Formula  Space group  Case  Method  Remark  Result  measured
triclinic Pd8Al7Ir  #1  middle pair  r2SCAN meta-GGA  doubtful: the average over energy may be far from the value at the Fermi level itself, and can even change the other way  mean density of states in a window of roughly ±0.4 eV centred on EF 0.370 states/eV per atom  -
hexagonal BaMoO3  #194  neutral molybdenum self-interstitial, 40-atom cell, from the pure elements  r2SCAN meta-GGA  -  ΔEf 5.85 eV  -
VMoMnFeAl  R3m  Ga substituting for Al, 1 in 7  rMS-RPBEl  -  mean density of states in a window of roughly ±0.4 eV centred on EF 0.571 states/eV per atom  -
tetragonal ScHfRuCo  #99  -  MACE-MPA-0 (machine-learned potential)  -  lowest ω_opt(Γ) (< 0 if imaginary) 104.7 1/cm  -
monoclinic ordered CuAlS1.5Se0.5  #5  cobalt on the copper site, 1 in 8  DFT (PBEsol)  -  substitution energy 1.12 eV  -
cubic MnFeNiGa  #216  -  HISS  -  net magnetic moment μ 1.56 μB/atom  saturation moment per atom = 0.8625 μB (5 K, SQUID magnetometry)
trigonal Zr5TiN6  #164  -  BEEF-vdW  -  mean density of states in a window of roughly ±0.4 eV centred on EF 0.350 states/eV per atom  -
orthorhombic CoPTe  #31  (100) face, 7.2 Å film  DFT (PBEsol)  -  mean density of states in a window of roughly ±0.2 eV centred on EF 0.569 states/eV per atom  -